Q: What does HSE06 hybrid DFT give for Te in P3_121, No. 152 ([0001] axis strained uniaxially by +0.5%) (remark: without LO-TO splitting)?
A: The highest zone-center phonon frequency is 156 cm-1.
Experiment gives unstrained Te (P3221) a highest zone-centre phonon of 141 cm⁻¹ (Raman at room temperature).

Q: What does rVV10 give for ordered GaSe0.5S0.5 in P3m1, No. 156 (remark: without LO-TO splitting)?
A: The highest zone-center phonon frequency is 319 cm-1.
Experimentally, GaSe0.5S0.5 (alloy, layered hexagonal, P63/mmc) has a highest zone-centre phonon of 340 cm⁻¹ (Raman spectroscopy).

Q: What does DFT (PBEsol) give for ScZnAlO4 in R3m, No. 160 ([0001] axis strained uniaxially by -2.4%) (remark: without LO-TO splitting)?
A: The highest zone-center phonon frequency is 732 cm-1.

Q: What does HSE06 hybrid DFT give for MoV3C4 in Pmm2, No. 25 (remark: without LO-TO splitting)?
A: The highest zone-center phonon frequency is 721 cm-1.

Q: What does PET-OMAD-S (machine-learned potential) give for Ca3PtAl3Sn2 in P-62m (remark: without LO-TO splitting)?
A: The highest zone-center phonon frequency is 333 cm-1.

Q: What does r2SCAN meta-GGA give for V4TiC4 in I4/m, No. 87 (remark: without LO-TO splitting)?
A: The highest zone-center phonon frequency is 752 cm-1.

Task: estimate the DFT (PBEsol) result for Pb2Hg2Zn3Te7 in R3m, No. 160 (in the unit cell of Cd2Hg2Zn3Te7) (remark: without LO-TO splitting).
Answer: highest zone-center phonon frequency 198 cm-1

Q: What does DFT (PBEsol) give for ScTiP2 in R-3m, No. 166 (remark: without LO-TO splitting)?
A: The highest zone-center phonon frequency is 379 cm-1.

Task: estimate the DFT (PBEsol) result for LaInAl2N4 in I-4, No. 82 (remark: without LO-TO splitting).
Answer: highest zone-center phonon frequency 677 cm-1

Task: estimate the PET-OMAD-S (machine-learned potential) result for Ag2HgGeS4 in I-42m, No. 121 (-2% biaxial strain parallel to (001)) (remark: without LO-TO splitting).
Answer: highest zone-center phonon frequency 371 cm-1

Task: estimate the MACE-MPA-0 (machine-learned potential) result for RbInSe in Cmcm, No. 63 (uniaxial strain ∥ [010]: +2%, transverse dimensions constant) (remark: without LO-TO splitting).
Answer: highest zone-center phonon frequency 160 cm-1

Task: estimate the SevenNet-0 (machine-learned potential) result for Pd3NaAg2O6 in P2/m, No. 10 (remark: without LO-TO splitting).
Answer: highest zone-center phonon frequency 498 cm-1

Task: estimate the r2SCAN meta-GGA result for CaPbWO6 in P312, No. 149 (remark: without LO-TO splitting).
Answer: highest zone-center phonon frequency 768 cm-1

Task: estimate the HSE06 hybrid DFT result for LaAuPb in P63mc (remark: without LO-TO splitting).
Answer: highest zone-center phonon frequency 141 cm-1

Q: What does DFT (PBEsol) give for Zn2SnPbSb4 in I-4, No. 82 (external pressure of 3 GPa) (remark: without LO-TO splitting)?
A: The highest zone-center phonon frequency is 224 cm-1.

Task: estimate the DFT (PBEsol) result for HfTiPt2W2 in Imm2 (on the lattice of HfTiNi2W2) (remark: without LO-TO splitting).
Answer: highest zone-center phonon frequency 335 cm-1

Task: estimate the DFT (PBEsol) result for ordered Cs0.5K0.5HS in Pm, No. 6 (-2% biaxial strain parallel to (100)) (remark: without LO-TO splitting).
Answer: highest zone-center phonon frequency 2567 cm-1

Q: What does r2SCAN+D3(BJ) give for ordered PtS0.5Se1.5 in Cm, No. 8 (external pressure of 2 GPa) (remark: without LO-TO splitting)?
A: The highest zone-center phonon frequency is 319 cm-1.

Q: What does PET-MAD-S 1.6 (machine-learned potential) give for MgInAlO4 in Imma, No. 74 (remark: without LO-TO splitting)?
A: The highest zone-center phonon frequency is 669 cm-1.

Q: What does PET-MAD-S 1.6 (machine-learned potential) give for Pb4GeSn3 in Amm2 (-1.6% biaxial strain in the (010) plane) (remark: without LO-TO splitting)?
A: The highest zone-center phonon frequency is 202 cm-1.

Task: estimate the r2SCAN meta-GGA result for YMoGe in P4/nmm, No. 129 (remark: without LO-TO splitting).
Answer: highest zone-center phonon frequency 253 cm-1

Task: estimate the r2SCAN meta-GGA result for MgCuZnCdSe4 in I-4 (at 6 GPa) (remark: without LO-TO splitting).
Answer: highest zone-center phonon frequency 325 cm-1

Q: What does SOGGA give for Ba3MgO in Pm-3m, No. 221 (+1% biaxial strain parallel to (001)) (remark: without LO-TO splitting)?
A: The highest zone-center phonon frequency is 143 cm-1.

Q: What does GFN1-xTB (tight binding) give for WMo2S5Se in P3m1, No. 156 (remark: doubtful: it relaxed to a cell whose proportions differ from the given one's by over 8%; without LO-TO splitting)?
A: The highest zone-center phonon frequency is 440 cm-1.